DFT results

Formula, System, Method, Real part of the complex refractive index at 589 nm with excitonic effects, experimental value
rhombohedral perovskite LAO, +2.4% shear strain between [1-100] and [11-20], HSE06+BSE, 2.147, "unstrained LaAlO3 (R-3c): refractive index = 2 (at 1240 nm, spectroscopic ellipsometry)"